First-principles data

Calculations on Sc2Ge2Te5 (P-3m1) (+2.4% biaxial strain in the (0001) plane) with HSE06 yield a calculated E_gap of 1.0 eV. With HSE06, we obtain for AlTaO4 (P-4m2) a calculated E_gap of 4.7 eV. With r2SCAN0, we obtain for Cl5CsPb2 (I4/mcm) (at 3 GPa) a calculated E_gap of 5.6 eV. Measurements on Cl5CsPb2 (I4/mcm) at ambient pressure find an optical gap of 4.46 eV (powder, diffuse reflectance onset). Calculations on CdSeTe2Zn2 (Cm) (+1.2% biaxial strain in the (010) plane) with PBE0@PBE yield a calculated E_gap of 2.0 eV. With PBE, we obtain for zirconium dioxide (ZrO2) (C2/m) a calculated E_gap of 4.3 eV. When ZrO2 (phase not stated) is measured, the band gap is 5.8 eV (gate oxide). With rSCAN, we obtain for Hf2CS MAX phase (P63/mmc) a calculated E_gap of 0.0 eV. With PBE, we obtain for Cd3GeIn2O8 (Cm) (+2.25% biaxial strain in the (001) plane, other dimensions held) a calculated E_gap of 0.2 eV. Calculations on TiSi2O6 (C222) (+3% biaxial strain in the (001) plane) with HSE06 yield a calculated E_gap of 5.7 eV. With LDA, we obtain for tetragonal BTO (P4mm) (+0.75% biaxial strain in the (001) plane) a calculated E_gap of 1.8 eV. As measured, unstrained BaTiO3 (tetragonal, P4mm) has a band gap of 3.2 eV. With LDA, we obtain for ordered Hf0.5Zr0.25Ti0.25S0.5Se1.5 (Cm) (+0.75% biaxial strain in the (100) plane) a calculated E_gap of 0.0 eV. Calculations on WMoSe2Te2 (P3m1) with PBE (remark: doubtful: the gap is so narrow that the bands may be crossed or inverted) yield a calculated E_gap of 0.1 eV. With HSE06, we obtain for ordered ScIn0.5Ga0.5O3 (R3) a calculated E_gap of 5.5 eV. With LDA, we obtain for ordered CdAl0.5In1.5O4 (R-3m) (+2.4% biaxial strain in the (0001) plane) a calculated E_gap of 0.7 eV. Calculations on PbSe2Zn (R3m) with HSE06@PBE yield a calculated E_gap of 1.0 eV. Calculations on Sb2Se2Te (R-3m) (+1% biaxial strain in the (0001) plane) with HSE06@PBE yield a calculated E_gap of 0.4 eV. With LDA (VWN), we obtain for simple cubic bismuth a calculated E_gap of 0.0 eV. Experimentally, Bi (phase not stated) has a band gap of 0.8 eV (monolayer, planar honeycomb bonded to SiC(0001), topologically nontrivial gap).